DFT results

Formula; Symmetry; measured; Theory; V/N [Å^3/atom]
Mg3BN3; P4/mmm; Mg3BN3 (P63/mmc): volume 12.46 Å³/atom (diffraction); vdW-DF3-opt1; 10.7